{"compound": "Cs3Li3Sb2", "space_group": "R-3m", "method": "DD-r2SCANH", "computed smallest direct gap [eV]": 2.631}
{"compound": "rhombohedral SrThCl6", "space_group": "#148", "method": "HSE06", "computed smallest direct gap [eV]": 6.659}
{"compound": "orthorhombic ordered In0.6Ga0.4As", "space_group": "#44", "system": "using the In3Ga2P5 cell parameters", "method": "HSE06", "computed smallest direct gap [eV]": 1.317}
{"compound": "La2WN4", "space_group": "Fddd", "method": "evGW@r2SCAN", "computed smallest direct gap [eV]": 2.808}
{"compound": "γ-P3N5", "system": "-3% uniaxial strain parallel to [100]", "method": "DD-r2SCANH", "computed smallest direct gap [eV]": 5.572}
{"compound": "Ag2ZnSiO4", "space_group": "Pc", "system": "-3% biaxial strain in the (001) plane", "method": "HSE06", "computed smallest direct gap [eV]": 2.437, "energy relative to the unstrained cell [meV/atom]": 7.923, "mean in-plane stress, positive in tension [GPa]": -3.069}
{"compound": "cubic MgZnIn4O8", "space_group": "#216", "system": "-0.75% uniaxial strain parallel to [111]", "method": "r2SCAN", "computed smallest direct gap [eV]": 2.259}
{"compound": "trigonal GeZr2S3Se3", "space_group": "#156", "method": "HSE06", "computed smallest direct gap [eV]": 1.469}
{"compound": "wurtzite MgTe", "space_group": "P63mc", "system": "-0.75% biaxial strain in the (0001) plane", "measured": "unstrained MgTe (β, wurtzite, P63mc): band gap 3.49 eV (direct)", "method": "PBEsol", "computed smallest direct gap [eV]": 2.400}
{"compound": "Na2HgCl4", "space_group": "Cmmm", "method": "DD-RSH-CAM", "computed smallest direct gap [eV]": 5.772}
{"compound": "cubic YGaF6", "space_group": "#225", "method": "HSE06", "computed smallest direct gap [eV]": 9.021}
{"compound": "FrCs3Br4", "space_group": "Cmmm", "method": "HSE06", "computed smallest direct gap [eV]": 5.285}
{"compound": "orthorhombic Cu2InGaSe2S2", "space_group": "#42", "system": "-1.5% uniaxial strain parallel to [010]", "measured": "Cu2InGaSe2S2 (alloy, I-42d): band gap 1.56 eV (nanostructure, 295 K, optical absorption)", "method": "HSE06", "computed smallest direct gap [eV]": 1.151}
{"compound": "MgCdSeS", "space_group": "I41md", "method": "PBE0-1/3", "computed smallest direct gap [eV]": 3.249}
{"compound": "CaO2", "space_group": "Cmcm", "system": "+3% biaxial strain in the (001) plane", "method": "HSEsol", "computed smallest direct gap [eV]": 4.761}
{"compound": "tetragonal GaAl2N3", "space_group": "#129", "system": "+2.4% biaxial strain in (110), no Poisson relaxation", "measured": "GaAl2N3 (alloy, P63mc): band gap 4.87 eV (film, optical transmittance and reflectance)", "method": "DD-RSH-CAM", "computed smallest direct gap [eV]": 3.919}
{"compound": "tetragonal BaWSe4", "space_group": "#141", "system": "-2% biaxial strain parallel to (001)", "method": "HSE06", "computed smallest direct gap [eV]": 1.623}
{"compound": "alpha-SnS", "space_group": "#62", "system": "-2.25% uniaxial strain parallel to [010]", "measured": "unstrained SnS (orthorhombic puckered-layer (Pmcn), Pnma): smallest direct gap 1.28 eV (300 K, polarized reflection/transmission)", "method": "HSE06", "computed smallest direct gap [eV]": 1.678, "energy relative to the unstrained cell [meV/atom]": 1.908, "uniaxial stress, positive in tension [GPa]": -1.066}
{"compound": "ScAgZrS4", "space_group": "Imma", "method": "HSEsol", "computed smallest direct gap [eV]": 1.323}
{"compound": "Ge2BiSbS5", "space_group": "Cm", "method": "HSE06", "computed smallest direct gap [eV]": 0.807}
{"compound": "rhombohedral ScZn3InO6", "space_group": "#160", "system": "at 4 GPa", "method": "PBEsol", "computed smallest direct gap [eV]": 1.384}
{"compound": "trigonal In5AlAs2Sb4", "space_group": "#156", "system": "using the Ga5AlAs2Sb4 cell parameters", "method": "revTPSS", "remark": "doubtful: the gap is so narrow that the bands may be crossed or inverted", "computed smallest direct gap [eV]": 0.102}
{"compound": "Pb2In2O5", "space_group": "P4/mmm", "system": "on the lattice of Ba2In2O5", "method": "LDA", "computed smallest direct gap [eV]": 1.047}
{"compound": "tetragonal SrHfO3", "system": "+3% biaxial strain in (001), no Poisson relaxation", "measured": "SrHfO3 (Pnma): band gap 6.1 eV (film, spectroscopic ellipsometry)", "method": "PBEsol", "computed smallest direct gap [eV]": 3.986}
{"compound": "trigonal NaGaS2", "space_group": "#164", "method": "HSE06", "computed smallest direct gap [eV]": 2.981, "hole mass (harmonic mean over directions) [m_e]": 0.550}
{"compound": "rhombohedral ordered Cd0.6Hg0.4Se", "space_group": "#160", "method": "r2SCAN+rVV10", "computed smallest direct gap [eV]": 0.178}
{"compound": "rhombohedral SrLa2SnO6", "space_group": "#148", "system": "uniaxial strain ∥ [11-20]: -4.5%, transverse dimensions constant", "method": "PBEsol", "computed smallest direct gap [eV]": 4.514}
{"compound": "tetragonal Al4NAs2Sb", "space_group": "#82", "method": "GW (G0W0 from HSE06)", "computed smallest direct gap [eV]": 1.147}
{"compound": "trigonal Hf2Ru3Sn", "space_group": "#164", "method": "HISS+SOC", "computed smallest direct gap [eV]": 1.392}
{"compound": "rhombohedral ZnSnO3", "space_group": "#148", "system": "using the ZnTiO3 cell parameters", "measured": "unstrained ZnSnO3 (R-3): band gap 3.7 eV (powder, optical absorption)", "method": "HSE06", "computed smallest direct gap [eV]": 3.924}
{"compound": "hexagonal RbBeP", "space_group": "#187", "system": "using the RbBeAs cell parameters", "method": "LDA", "computed smallest direct gap [eV]": 1.028}
{"compound": "H5NCl2", "space_group": "Imm2", "system": "at 2 GPa", "method": "r2SCAN+D3(BJ)", "computed smallest direct gap [eV]": 6.446}